a hexagonal InN(10-10) slab (6.1 Å film) was studied in DFT-PBEsol, where its EA equals 4.61 eV. When InN (P63mc) is measured, the electron affinity is 5.8 eV (approximate value).

InVSe4 (P2/m) was studied in DFT-PBEsol, where its magnetic moment per atom equals 0.05 μB per atom.

Within DFT-PBE, a Zr2Zn(100) slab (I4/mmm, No. 139) (4.9 Å film) is found to have a surface energy γ of 1.64 J/m2.

Within DFT-r2SCAN, TiMoS2Te2 (P-6m2) (remark: doubtful: it includes the strain energy of another functional's geometry) is found to have a formation energy per atom of -0.68 eV per atom.

a Ga2AlP2As(11-20) slab (P3m1, No. 156) (4.0 Å film) was studied in PBEsol+D3, where its EA equals 3.64 eV.

Within DFT-PBE, InS (Pnnm, No. 58) is found to have a unit cell dimension a of 4.824 Å, a length of lattice vector b of 10.69 Å, a lattice parameter c of 3.990 Å, a D_calc of 4.743 g/cm³, a mean nearest-neighbour (NN) spacing of 2.540 Å and a min. internuclear distance of 2.540 Å. When it is measured, a = 4.451, b = 10.65, c = 3.946 Å (orthorhombic, single crystal, 275 K, single-crystal X-ray diffraction, on the paper's own axes) and the density is 5.18 g/cm³.

an epsilon-FeSi(001) slab (P2_13, No. 198) (11.1 Å film) was studied in WC, where its maximum spin magnetic moment on a single atom equals 1.962 Bohr magnetons.

NbB2 (Cmmm, No. 65) was studied in revPBE, where its average DOS within approximately ±0.4 eV of the Fermi level equals 0.340 states/eV per atom.

A freestanding sheet of NaAgBi2Cl8 was studied in DFT-PBE (remark: doubtful: it includes the strain energy of another functional's geometry), where its enthalpy of mixing from the two-dimensional end members AgBiCl4 and NaBiCl4 of the same structure type equals -0.611 meV/atom.

Within DFT-PBEsol, ordered In0.2Al0.2Ga0.6N (P2/m, No. 10) is found to have an energy of mixing ΔE_mix (reference states: InAl4N5 and InGa4N5, both in space group R-3m) of 11.66 meV/atom.

Within vdW-DF-cx, RuCoIrNiSi8 (P2/m, No. 10) (remark: doubtful: it includes the strain energy of another functional's geometry) is found to have a formation energy per atom of -0.41 eV per atom.

Within DFT-PBE, a Nb2CN(100) slab (C2/m, No. 12) (20.0 Å film) is found to have a calculated bandgap of 0.00 eV.

Within DFT (LDA), a sheet of As2Se3 (C2/m) (1 layer) is found to have an E_vac − E_VBM of 5.12 eV.

A neutral Ga vacancy in In3GaN3As (P3m1) (32-atom cell) was studied in DFT-r2SCAN, where its mean radial shift ⟨Δr⟩ of the defect's first neighbours (negative if inward) equals 0.292 Å and its largest displacement magnitude among host-lattice atoms equals 0.626 Å.

a CaCrO4(110) slab (I4_1/amd, No. 141) (10.4 Å film) was studied in DFT-PBE (remark: doubtful), where its mean nearest-neighbour (NN) spacing equals 1.772 Å, its film thickness t from the outermost nuclear positions equals 9.719 Å and its min. internuclear distance equals 1.639 Å.

a TiSi(100) slab (Cmmm, No. 65) (7.3 Å film) was studied in DFT-PBE, where its calculated bandgap equals 0.00 eV. Experimentally, bulk TiSi (Pnma) has a band gap of 0 eV (metallic, no gap).